{"formula": "Cr2Rh", "sg": "Fd-3m", "xc": "LDA", "mean density of states in a window of roughly ±0.2 eV centred on EF [states/eV per atom]": 0.806}
{"formula": "NaBVO4", "sg": "I-4, No. 82", "xc": "EV93", "magnetization M [μB/atom]": 0.1}
{"formula": "NiAl4Sn", "sg": "P4/mmm, No. 123", "xc": "LAK", "volume per atom [Å^3/atom]": 19}
{"formula": "MgPdZn", "sg": "Amm2, No. 38", "xc": "HSE06", "remark": "doubtful: it includes the strain energy of another functional's geometry", "ΔEf [eV/atom]": -0.6}
{"formula": "L12 VIr3", "xc": "PBEsol", "volume per atom [Å^3/atom]": 14, "experiment": "volume 13.83 Å³/atom (diffraction)"}
{"formula": "TiMo2", "sg": "Cmmm, No. 65", "xc": "PBEsol", "lowest zone-center optical phonon frequency (negative if imaginary) [cm⁻¹]": 136.1, "electron-phonon coupling constant λ": 0.585, "electron mean free path λ (300 K) [nm]": 5.125}
{"formula": "WO3", "sg": "P4/nmm", "case": "+4.5% shear strain between [001] and [110]", "xc": "AM05", "E_strain [meV atom⁻¹]": 5.203, "shear stress component [GPa]": 2.631}
{"formula": "Mn2InGa", "sg": "P4/mmm, No. 123", "xc": "LDA", "mean density of states in a window of roughly ±0.2 eV centred on EF [states/eV per atom]": 0.621, "average vF [10⁵ m/s]": 3.448, "spin polarization near the Fermi level [%]": -22.16, "maximum local spin moment [Bohr magnetons]": 2.744}
{"formula": "PbGeSnSSe2", "sg": "Amm2", "xc": "r2SCAN", "Ge–neighbour distance averaged over the 6 closest atoms [Å]": 2.941}
{"formula": "Rb2KPdCl5F", "sg": "Cm, No. 8", "xc": "PBEsol+DMFT", "highest long-lived on-site d-electron moment in the paramagnetic (PM) phase [Bohr magnetons]": 0.694, "largest instantaneous d-electron local moment [Bohr magnetons]": 1.163}
{"formula": "Ca3Ta2O8", "sg": "R-3m, No. 166", "xc": "HSEsol", "computed min. direct gap [eV]": 5.558}
{"formula": "Cu2ZnSiS3Se", "sg": "Cm", "xc": "PBEsol", "remark": "without LO-TO splitting", "maximum zone-center phonon frequency (no LO-TO splitting) [cm⁻¹]": 484}
{"formula": "BaMg5P4", "sg": "P-3m1", "xc": "SevenNet-0+D3(BJ) (machine-learned potential)", "isotropic shear modulus μ (Hill approximation) [GPa]": 28.45, "aggregate Young's modulus Y (VRH) [GPa]": 74.09, "elastic stiffness c11 [GPa]": 98.22, "elastic stiffness c12 [GPa]": 49.32, "elastic stiffness c13 [GPa]": 43.34, "elastic stiffness c33 [GPa]": 94.02}
{"formula": "KBa2TlI6", "sg": "R3, No. 146", "xc": "PET-MAD-S 1.6 (machine-learned potential)", "volume per atom [Å^3/atom]": 52}
{"formula": "HgCdSSe", "sg": "P63mc", "xc": "PET-OMat-S (machine-learned potential)", "volume per atom [Å^3/atom]": 28}
{"formula": "Mn2AlGe", "sg": "I4mm, No. 107", "xc": "AM05", "average vF [10⁵ m/s]": 2.039}
{"formula": "Al5P2AsBi2", "sg": "I-4m2, No. 119", "xc": "PBEsol", "remark": "doubtful: the gap is so narrow that the bands may be inverted", "average electron effective mass [m_0]": 0.15}
{"formula": "face-centered cubic Ir", "case": "[111] axis strained uniaxially by -0.75%", "xc": "r2SCAN+D3(BJ)", "mean density of states in a window of roughly ±0.2 eV centred on EF [states/eV per atom]": 0.869, "average vF [10⁵ m/s]": 8.242, "direction-averaged Drude plasma frequency [eV]": 10.92, "free-carrier plasma energy in the ab plane [eV]": 10.92, "Drude ħω_p (c-axis component) [eV]": 10.92, "direction-averaged ρλ [10⁻¹⁶ Ω m²]": 3.705, "experiment": "Ir (Fm-3m): product of resistivity and mean free path 3.8 10⁻¹⁶ Ω m² (film, 295 K, by Fuchs' model, Fuchs-Sondheimer fit of resistivity against thickness)"}
{"formula": "InGa2SbAs2", "sg": "Cm, No. 8", "xc": "PET-OMat-S (machine-learned potential)", "lowest zone-center optical phonon frequency (negative if imaginary) [cm⁻¹]": 54.51, "directionally averaged lattice thermal conductivity κL at 300 K [W/m-K]": 12.65, "direction-averaged lattice contribution to the thermal conductivity at 300 K with every element isotopically pure [W/m-K]": 12.75}
{"formula": "Mn2InGe", "sg": "P4/mmm, No. 123", "xc": "r2SCAN", "remark": "doubtful: it relaxed to a cell whose proportions differ from the given one's by over 8%", "volume per atom [Å^3/atom]": 17}
{"formula": "SnGe3Si6", "sg": "Imm2, No. 44", "xc": "r2SCAN", "remark": "doubtful: the gap is so narrow that the bands may be inverted", "average electron effective mass [m_0]": 0.27}
{"formula": "NaCaLaBr6", "sg": "P3", "case": "-1.5% biaxial strain in the (11-20) plane", "xc": "r2SCAN+SOC", "volume per atom [Å^3/atom]": 28}
{"formula": "SrLu2Se4", "sg": "Fd-3m, No. 227", "xc": "PBEsol", "average electron effective mass [m_0]": 0.46}
{"formula": "CdZnS2", "sg": "P3m1, No. 156", "case": "(0001) biaxial strain, ε = -1%", "xc": "PBEsol", "remark": "without LO-TO splitting", "maximum zone-center phonon frequency (no LO-TO splitting) [cm⁻¹]": 330}
{"formula": "Ba3Ga2O6", "sg": "I4/mmm, No. 139", "case": "keeping the Sr3Ga2O6 lattice", "xc": "HSE06", "mean nearest-neighbour distance [Å]": 2.063, "mean radius of the first coordination shell around the barium site [Å]": 2.672}
{"formula": "Al4P2AsSb", "sg": "I-42m, No. 121", "xc": "GFN1-xTB (tight binding)", "isotropic shear modulus μ (Hill approximation) [GPa]": 29.67, "aggregate Young's modulus Y (VRH) [GPa]": 77.95, "elastic stiffness c11 [GPa]": 96.93, "elastic stiffness c12 [GPa]": 57.97, "elastic stiffness c13 [GPa]": 55.67, "elastic stiffness c33 [GPa]": 94.50}
{"formula": "YIrSi3", "sg": "I4mm, No. 107", "xc": "PBEsol", "lowest zone-center optical phonon frequency (negative if imaginary) [cm⁻¹]": 111.7}
{"formula": "Ba3FeBi2O9", "sg": "P-3m1, No. 164", "xc": "PBEsol+DMFT", "highest long-lived on-site d-electron moment in the paramagnetic (PM) phase [Bohr magnetons]": 4.451, "largest instantaneous d-electron local moment [Bohr magnetons]": 4.516}
{"formula": "NbIr", "sg": "P4/mmm", "case": "-0.8% biaxial strain in the (110) plane", "xc": "N12", "volume per atom [Å^3/atom]": 16, "experiment": "unstrained NbIr (P4/mmm): volume 15.67 Å³/atom (diffraction)"}
{"formula": "SiGe2S6", "sg": "Fdd2, No. 43", "xc": "HSE06", "computed E_gap [eV]": 3.5}
{"formula": "Ru3Cu2Al5", "sg": "P4/mmm", "xc": "MACE-MPA-0 (machine-learned potential)", "lowest zone-center optical phonon frequency (negative if imaginary) [cm⁻¹]": 71.93}
{"formula": "MgTeO4", "sg": "I-4, No. 82", "xc": "HISS", "lowest zone-center optical phonon frequency (negative if imaginary) [cm⁻¹]": 78.62}